With HSE06, we obtain for AgCuZnSiS<sub>4</sub> (space group I-4) a net magnetization of 0.0 μB/atom.
Calculations on calcium orthoplumbate (space group Pbam) with HSE06 yield a calculated VBM–CBM gap of 2.7 eV. When it is measured, the band gap is 2.94 eV (orthorhombic, powder).
With DD-r²SCANH with spin-orbit coupling, we obtain for Na<sub>3</sub>Ba<sub>2</sub>Th<sub>3</sub>F<sub>18</sub> (space group Im-3m) a calculated VBM–CBM gap of 3.8 eV.
With r²SCAN+rVV10, we obtain for RaPb2TeSe2 (space group Cmcm) a D<sub>calc</sub> of 7.63 g cm⁻³, an E<sub>compound</sub> − E<sub>competing</sub> phases of 126 meV/atom and a crystal binding energy relative to isolated atoms of 3.64 eV per atom.
With r²SCAN+rVV10, we obtain for CsRbCu2TiSnO6 (space group P21/m) a bulk modulus B of 33 GPa.
Calculations on La<sub>2</sub>SbF<sub>3</sub> (space group P-3m1) with r²SCAN+rVV10 yield a bulk modulus B of 91 GPa.
Calculations on MgHfN<sub>2</sub> (space group R-3m) with DD-r²SCANH with spin-orbit coupling yield a calculated VBM–CBM gap of 2.4 eV.
Calculations on V57Te7 (space group Im-3m) with r2SCAN (remark: the magnetic order is undecided) yield a maximum local magnetic moment of 0.45 μB, a magnetization of 0.00 T, an absolute value of the spin polarization at E<sub>F</sub> of 0.00 % and an E(lowest non-FM order) − E(FM) of -1 meV per magnetic atom.
Calculations on MgTe<sub>2</sub>O<sub>5</sub>(001) surface (space group Pbcn) (on: cation) with r2SCAN yield a cation-site H<sub>2</sub>O adsorption energy of -0.85 eV, a cation-site NH<sub>3</sub> adsorption energy of -0.74 eV and an adsorption energy difference (H<sub>2</sub>O minus NH<sub>3</sub>) at a metal or metalloid cation site of -0.12 eV.
Calculations on Cu<sub>5</sub>Hg<sub>2</sub>BeGe<sub>2</sub>Te<sub>10</sub>(010) surface (space group C2) with RPBE yield a ΔE_H (RPBE) of 1.03 eV, a *CO adsorption energy ΔE from RPBE of -0.45 eV and a RPBE adsorption energy difference ΔE_H − ΔE_CO of 1.48 eV.
With HSE06, we obtain for monazite-type strontium selenate a calculated VBM–CBM gap of 6.0 eV.
Calculations on SrNb<sub>2</sub>O<sub>4</sub> (space group Pmmn) with r2SCAN yield a net magnetization of 0.0 μB/atom.